DFT results

compound & symmetry & case & functional & remark & result & experiment \\
\hline
tungsten(IV) sulfide (WS$_{2}$) & No. 14 & -3% uniaxial deformation along [001] & GFN1-xTB (tight binding) & - & theoretical energy band gap 0.00 eV & unstrained WS2 (phase not stated): band gap = 1.4 eV (bulk) \\
Sb$_{4}$Se$_{2}$STe$_{3}$ & No. 8 & (010)-plane biaxial strain: +1.5% & GGA-PBEsol & - & mean atomic volume 28.7 A^3/atom & - \\
wurtzite ZnO & P63mc & -1.5% uniaxial strain along [0001] & PET-OMAD-S (machine-learned potential) & - & mean atomic volume 11.7 A^3/atom & unstrained ZnO (P63mc): volume = 11.90 Å³/atom (293 K, diffraction) \\
Cs2LiAsBr6 & P4/mmm & - & GGA-PBE & doubtful: it includes the strain energy of another functional's geometry & heat of formation -1.26 eV per atom & - \\